hybrid DFT (HSE06) run on BaSrLi (I4mm) finished: volume = 49 Å³/atom
hybrid DFT (HSE06) run on InAl4N3As2 (I-4m2) finished: density of states within about 0.2 eV of the Fermi level = 0.041 states/eV per atom, shear modulus (Hill average) = 58.13 GPa, Young's modulus (Hill average) = 151.6 GPa, elastic constant C11 = 226.8 GPa, elastic constant C12 = 89.12 GPa, elastic constant C13 = 96.87 GPa
HSEsol+SOC run on Zn3CdSTe3 (Cm) finished: volume = 27 Å³/atom
rMS-RPBEl run on Cu3Zn (P-6m2) finished: density of states within about 0.2 eV of the Fermi level = 0.302 states/eV per atom, mean Fermi velocity = 9.790 10⁵ m/s
LAK run on TaPt (P4/nmm) finished: formation energy = -0.7 eV/atom
hybrid DFT (HSE06) run on ZnAlPSe (R3m) finished: volume = 22 Å³/atom
hybrid DFT (HSE06) run on WTiSiGe3 (C2) (remark: doubtful: it includes the strain energy of another functional's geometry) finished: formation energy = -0.2 eV/atom
r2SCAN+D3(BJ)-ATM run on Li2PdO3 (C2/m) finished: static dielectric constant = 17
PET-OMAD-S (machine-learned potential) run on CSi3 (P-3m1) (remark: without LO-TO splitting) finished: highest zone-center phonon frequency = 734 cm-1
Stillinger-Weber (force field) run on Cd3HgS2Te2 (P3m1), +2% uniaxial deformation along [0001] finished: energy relative to the unstrained cell = 2.608 meV/atom, uniaxial stress, positive in tension = 1.451 GPa
DFT-PBEsol run on TaNiAs (P-62m) finished: volume = 14 Å³/atom
DFT (r2SCAN) run on Ba2Ag2AsP (P-6m2) (remark: without LO-TO splitting) finished: highest zone-center phonon frequency = 194 cm-1
PBEsol+D3(BJ) run on In2AlN3 (P3m1), at 15 GPa finished: volume = 12 Å³/atom
hybrid DFT (HSE06) run on CaIn3 (Pm-3m) finished: formation energy = -0.3 eV/atom
SevenNet-0 (machine-learned potential) run on Mg9InGa2 (P4/mmm) finished: elastic constant C44 = 6.43 GPa, Poisson's ratio (Hill average) = 0.408, longitudinal speed of sound in a polycrystal = 4.018 km/s, transverse speed of sound in a polycrystal = 1.581 km/s, elastic Debye temperature = 192.3 K
DFT-PBEsol run on InScB2P4 (I-42m) finished: formation energy = -0.2 eV/atom
PET-OMAD-S (machine-learned potential) run on K2LaRuO6 (Fm-3m) finished: longitudinal speed of sound in a polycrystal = 5.532 km/s, transverse speed of sound in a polycrystal = 2.242 km/s, elastic Debye temperature = 304.1 K
PET-OMAD-S (machine-learned potential) run on In4SiGeS2Te4 (Amm2) finished: formation energy = -0.2 eV/atom
rVV10 run on In2Ga2TeS5 (Cm) finished: bulk modulus = 35 GPa
DFT (r2SCAN) run on Hf3N2 (R-3m), using the Ti3N2 cell parameters finished: density of states within about 0.2 eV of the Fermi level = 0.297 states/eV per atom, Drude plasma energy (mean over directions) = 3.604 eV, Drude plasma energy (in the basal plane) = 3.195 eV, Drude plasma energy (along c) = 4.306 eV, resistivity times mean free path, ρλ (mean over directions) = 18.07 10⁻¹⁶ Ω m², resistivity times mean free path, ρλ (in the basal plane) = 19.70 10⁻¹⁶ Ω m²
HSE06+D3(BJ) run on gallium(II) sulfide (P63/mmc) finished: density of states within about 0.2 eV of the Fermi level = 0.234 states/eV per atom, mean Fermi velocity = 10.02 10⁵ m/s
MACE-MPA-0 (machine-learned potential) run on Hf2Nb2N3 (I4/mmm) finished: bulk modulus = 257 GPa
HSE06+D3(BJ) run on Sn3STe5 (R3) (remark: doubtful: it relaxed to a cell whose proportions differ from the given one's by over 8%) finished: calculated band gap = 0.0 eV
PBEsol+SOC run on Ca3Al4Zn2 (P-62m) (remark: doubtful: it includes the strain energy of another functional's geometry) finished: formation energy = -0.3 eV/atom
DFT (r2SCAN) run on Cu2GeCl6 (R-3) finished: mean electron effective mass = 0.49 m_e
WC run on B3N2As (P3m1), P = 2 GPa finished: density of states within about 0.2 eV of the Fermi level = 0.083 states/eV per atom
r2SCAN+D3(BJ) run on AgSeO3 (P-1) (remark: doubtful: it relaxed to a cell whose proportions differ from the given one's by over 8%) finished: formation energy = -0.5 eV/atom
hybrid DFT (HSE06) run on Rb2AuCl (Cmcm), -2.4% uniaxial deformation along [010] (remark: without LO-TO splitting) finished: highest zone-center phonon frequency = 156 cm-1
PET-OMat-S (machine-learned potential) run on La4PAsSb2 (P2/m) (remark: without LO-TO splitting) finished: highest zone-center phonon frequency = 199 cm-1
DFT-PBEsol run on Mg2Si (Fm-3m), at 6 GPa finished: volume = 19 Å³/atom; vs measured: Mg2Si (Fm-3m) at ambient pressure: volume = 21.22 Å³/atom (diffraction)
r2SCAN+D3(BJ) run on Ca6HfSe5S3 (Fmm2) finished: static dielectric constant = 11
LDA (VWN) run on Ti4AgAl3 (I4/mmm) finished: density of states within about 0.2 eV of the Fermi level = 0.895 states/eV per atom